First-principles data

Formula; Space group; lab value; Functional; Result
Ga4P2AsSb; Pmm2; -; SevenNet-l3i5 (machine-learned potential); "shear modulus (Hill average) 30.74 GPa; Young's modulus (Hill average) 78.96 GPa; Poisson's ratio (Hill average) 0.284; Vickers hardness (empirical estimate) 4.641 GPa; longitudinal speed of sound in a polycrystal 4.638 km/s; transverse speed of sound in a polycrystal 2.546 km/s"
Y2Sc3AlN6; P3m1; -; SevenNet-l3i5 (machine-learned potential); "shear modulus (Hill average) 104.8 GPa; Young's modulus (Hill average) 263.5 GPa; elastic constant C11 314.3 GPa; elastic constant C12 123.6 GPa; elastic constant C13 96.74 GPa; elastic constant C33 364.9 GPa"
LaAl7N8; P4/mmm; -; PET-OMat-S (machine-learned potential); "shear modulus (Hill average) 56.69 GPa; Young's modulus (Hill average) 151.5 GPa; elastic constant C11 366.9 GPa; elastic constant C12 5.96 GPa; elastic constant C13 99.72 GPa; elastic constant C33 246.9 GPa"
SrPd2AsP; I4mm; -; PET-MAD-S 1.6 (machine-learned potential); "shear modulus (Hill average) 39.21 GPa; Young's modulus (Hill average) 101.8 GPa; elastic constant C11 138.8 GPa; elastic constant C12 40.70 GPa; elastic constant C13 65.65 GPa; elastic constant C33 135.6 GPa"
SnPt3S4; Pmmm; -; PET-OMAD-S (machine-learned potential); "shear modulus (Hill average) 23.69 GPa; Young's modulus (Hill average) 65.27 GPa"
MnFeNi; I4mm; MnFeNi (alloy, Fm-3m): shear modulus = 76.1 GPa (293 K); MEAM (force field); "shear modulus (Hill average) 53.98 GPa; Young's modulus (Hill average) 145.7 GPa"
MnFeCo3Ni3; Pmmm; -; PET-OMat-S (machine-learned potential); "shear modulus (Hill average) 81.38 GPa; Young's modulus (Hill average) 209.4 GPa"
wurtzite GaAs; P63mc; "GaAs (F-43m): shear modulus = 47 GPa (polycrystal, 298 K); GaAs (zincblende, F-43m): Young's modulus = 120 GPa"; r²SCAN+D3(BJ); "shear modulus (Hill average) 47.04 GPa; Young's modulus (Hill average) 117.2 GPa; elastic constant C11 146.1 GPa; elastic constant C12 50.19 GPa; elastic constant C13 32.35 GPa"